1. Zr6CuP2 (P-62m): HSE06 hybrid DFT theoretical band gap 0.00 eV
2. corundum-type Mg4Ta2O9, P-3c1-type order, 50% pairs of dissimilar atoms: GGA-PBEsol theoretical band gap 4.22 eV
3. CsNa2SbSe4 (I-42m, #121), +0.8% [100] uniaxial strain: HSE06 hybrid DFT theoretical band gap 2.73 eV
4. MgCs2SiTeSe3 (Cm, #8): r2SCAN meta-GGA theoretical band gap 2.80 eV
5. N (elemental nitrogen) (P6_3/mmc, #194), (0001) in-plane biaxial strain of -2%: HSE06+D3 theoretical band gap 9.19 eV [experimental value: N2 (Pa-3): optical gap = 8.5 eV (film, 6 K, VUV absorption)]
6. SnAs4Se7 (P-3m1, #164): MS2 theoretical band gap 0.31 eV
7. Mg2CoAl (P6_3/mmc, #194): HSE12 theoretical band gap 0.00 eV
8. Co3Pt4Cu5 (P3m1, #156), in the Co3Ag4Cu5 lattice: HSE12s (remark: doubtful: the cell isn't fully relaxed) theoretical band gap 0.00 eV
9. Fe3Ni (Immm, #71): PBEsol+DMFT theoretical band gap 0.00 eV
10. PbSnSe2 (P-1, #2): HSE12 theoretical band gap 1.19 eV
11. HfTaNb2Ni4Si8 (I4mm, #107), AFM, alternating (101) planes: GGA-PBEsol theoretical band gap 0.00 eV
12. Ga3Al5N8 (P1, #1), P1-type order, 58% pairs of dissimilar atoms: GGA-PBEsol theoretical band gap 3.26 eV
13. Fe9Al8In4 (P1, #1): HSE06 hybrid DFT theoretical band gap 0.00 eV
14. hexaiodobenzene (periodobenzene): B3PW91 theoretical band gap 2.48 eV
15. ZrTi3Co2Pb2 (Pm, #6): GGA-PBEsol theoretical band gap 0.00 eV
16. Sn2As2Te5 (P-3m1, #164), (0001) in-plane biaxial strain of -1%: rev-vdW-DF2 theoretical band gap 0.19 eV
17. cinnabar (mercury(II) sulfide) (P3_221, #154): HSEsol theoretical band gap 2.18 eV [experimental value: band gap = 2.0 eV]
18. Mg2Pd5Ag3Au2 (Cm, #8): HSEsol theoretical band gap 0.00 eV
19. TiCo4Pt (F-43m): rev-vdW-DF2 theoretical band gap 0.00 eV
20. HfTiAu2 (C2/m, #12), +3.6% [100] uniaxial strain, lateral dimensions fixed: HSE06 hybrid DFT theoretical band gap 0.00 eV
21. LaPd2Sb (Fm-3m, #225): r2SCAN meta-GGA theoretical band gap 0.00 eV
22. Ba2AgSbO6 (I4/m, #87): GGA-PBEsol theoretical band gap 0.88 eV
23. AgIn2Bi (R3m, #160): r2SCAN meta-GGA theoretical band gap 0.00 eV
24. NbW2S5Se (P3m1): HSE06 hybrid DFT theoretical band gap 0.00 eV
25. AgAlTe2 (silver aluminum ditelluride) (Cm, #8): HSE06 hybrid DFT theoretical band gap 0.00 eV [experimental value: AgAlTe2 (chalcopyrite, I-42d): band gap = 2.35 eV]
26. ilmenite-type CuVO3 (R-3, #148), +4.5% [0001] uniaxial strain: HSE06 hybrid DFT theoretical band gap 1.48 eV
27. YHfPt6 (P4/mmm, #123): HSE06 hybrid DFT theoretical band gap 0.00 eV
28. PbMgSn2S4 (Cmmm, #65): HSE06 hybrid DFT theoretical band gap 0.00 eV
29. ZnMn2TiO6 (R3, #146): GGA-PBEsol theoretical band gap 0.47 eV
30. MgSnSSe (P63mc), on the lattice of CdSnSSe: DD-RSH-CAM theoretical band gap 2.04 eV
31. Hg2Cd6S7Se (P3m1), +1% biaxial strain in the (11-20) plane: r2SCAN meta-GGA theoretical band gap 0.64 eV
32. B1 yttrium(III) nitride, +0.75% [001] uniaxial strain: DD-RSH-CAM theoretical band gap 1.11 eV [experimental value: unstrained YN (Fm-3m): band gap = 1.5 eV]